Calculated properties

A sheet of rhombohedral SbI3 (space group R-3) (2 layers) was studied in r²SCAN+D3(BJ), where its electron affinity equals 3.9 eV.

AlGaO₃ (space group #148) was studied in DFT-PBEsol, where its volume equals 9 Å³/atom.

ordered Sc₀.₄In₀.₂Al₀.₂Ga₀.₂N (space group #8) was studied in vdW-DF-cx (remark: doubtful: it includes the strain energy of another functional's geometry), where its energy of mixing from Sc2InAl2N5 and Sc2InGa2N5 in the Cm structure equals -1.381 meV/atom.

Within r²SCAN+rVV10, a two-dimensional (2D) nanosheet of GeBi₂S₂Te₂ (space group #160) (number of layers: 2) (remark: doubtful) is found to have an ionization energy of 5.4 eV.

ordered Sc₀.₅In₀.₂₅Ga₀.₁₂₅Al₀.₁₂₅N (space group #8) was studied in WC, where its formation energy equals -1.3 eV/atom.

Within DFT (r2SCAN), ordered AgGaTe₀.₅Se₁.₅ (space group #42) is found to have a lattice constant a of 7.991 Å, a lattice constant b of 8.192 Å and a lattice constant c of 12.80 Å.

the hcp iron(0001) surface (7.7 Å thick film) was studied in DFT-PBE (remark: doubtful), where its work function equals 5.1 eV. Experiment gives Fe (Im-3m) a work function of 4.31 eV (recommended value for pure surface).

Within DFT (r2SCAN), Cd substituting for In (Cd_{In}) (site 2 of 4) in In₇As₄Sb₃ (space group #1) (on 1 of 14 sublattice sites) is found to have a calculated gap between filled and empty levels of 0.000 eV.

ZrHfS₃O (space group #38) was studied in TPSS, where its density of states within about 0.4 eV of the Fermi level equals 0.058 states/eV per atom.

Within DFT-PBE, SrNi2As2 (space group I4/mmm) is found to have a volume of 18 Å³/atom.

Within DFT-PBEsol, ordered Cs₀.₂₅Rb₀.₂₅Na₀.₅HO (space group #8) is found to have a calculated band gap of 2.4 eV.

The (100) surface of Sr2HfZrO6 (space group I4/m) (8.6 Å film) was studied in SevenNet-0 (machine-learned potential), where its surface energy equals 1.1 J/m2.

Within DFT-PBE, neutral antisite La on the Pt sublattice (La_{Pt}) (next to 4 Bi, 1 La and 3 Lu) in Bi₂Pt₂LaLu (space group #160) (periodic cell with 24 atoms) is found to have a density of states within about 0.4 eV of the Fermi level of 0.354 states/eV per atom.

the WTaN₂(100) surface (space group #44) (5.8 Å thick film) was studied in PET-OMat-S (machine-learned potential), where its surface energy equals 2.1 J/m2.

Within DFT (r2SCAN), the (11-20) surface of CuCrS2 (space group R3m) (6.9 Å film) is found to have a mean distance to the nearest neighbour of 2.247 Å, a distance between the film's outermost nuclei of 5.429 Å and a shortest distance between two atoms of 2.183 Å.

Within DFT-PBE, Ga3BNP3 (space group Amm2) (remark: doubtful: it includes the strain energy of another functional's geometry) is found to have a formation energy of -0.3 eV/atom.

GeSi₂ (space group #156) was studied in DFT-PBEsol, where its lattice constant a equals 3.892 Å and its lattice constant c equals 9.522 Å.

PdCo (space group #166) was studied in optB86b-vdW, where its density of states within about 0.2 eV of the Fermi level equals 1.200 states/eV per atom, its mean Fermi velocity equals 3.285 10⁵ m/s, its spin polarisation near the Fermi level equals -76.77 % and its largest spin moment on one atom equals 1.910 μB. In the lab, PdCo (alloy, Fm-3m) shows an ordered moment of 2 μB (for Co, neutron diffuse scattering).

PtTaS₃Se (space group #6) was studied in DFT (LDA), where its formation energy equals -0.8 eV/atom.

WNbS₂Se₂ (space group #187) was studied in r²SCAN+rVV10, where its density of states within about 0.4 eV of the Fermi level equals 0.368 states/eV per atom.

Hf₂PbBaO₆ (space group #123) was studied in MACE-MPA-0+D3(BJ) (machine-learned potential), where its volume equals 14 Å³/atom.

Within r²SCAN+D3(BJ), a two-dimensional (2D) nanosheet of ordered Mo₀.₂₅W₀.₇₅S₂ (space group #160) (1 layer thick) is found to have an ionization energy of 6.0 eV.

Within EAM (force field), Ni₆PtPdCo₆Fe₂ (space group #121) is found to have a transverse speed of sound in a polycrystal of 2.447 km/s and an elastic Debye temperature of 362.8 K.

Within PET-OMat-S (machine-learned potential), the (111) surface of Cu3Pt (space group Pm-3m) (8.5 Å film) is found to have a surface energy of 1.5 J/m2.

Within PET-OMat-S (machine-learned potential), MgLaAuAl (space group F-43m) is found to have a formation energy of -0.5 eV/atom.

Within revPBE, the ordered PbS₀.₇₅Se₀.₂₅(101̄0) surface (space group #166) (3.7 Å thick film) is found to have an ionization energy of 4.3 eV.

Within DFT (r2SCAN), ordered CdS₀.₆Se₀.₂Te₀.₂ (space group #160) (remark: doubtful: it includes the strain energy of another functional's geometry) is found to have a formation energy of -0.7 eV/atom.

NbSiC₂ (space group #186) was studied in DFT (r2SCAN), where its density of states within about 0.4 eV of the Fermi level equals 0.368 states/eV per atom.

Within DFT (r2SCAN), a neutral Si self-interstitial (Siᵢ) in orthorhombic platinum silicide (space group #62) (in the silicon-rich limit, using a cell of 32 atoms) is found to have a formation energy of 5.2 eV.

A (111)-oriented surface of Ge (germanium) (6.7-Å-thick slab passivated with hydrogen) was studied in DFT-PBEsol, where its ionization energy equals 4.7 eV.

Within DFT-PBE, the ordered Cd₀.₂Hg₀.₈Se₀.₈Te₀.₂(010) surface (space group #44) (9.0 Å thick film) is found to have a mean distance to the nearest neighbour of 2.653 Å, a distance between the film's outermost nuclei of 7.308 Å and a shortest distance between two atoms of 2.621 Å.

Within DFT-PBEsol, the PdPtFe₂(110) surface (space group #47) (8.7 Å thick film) is found to have a net magnetic moment of 1.7 μB/atom.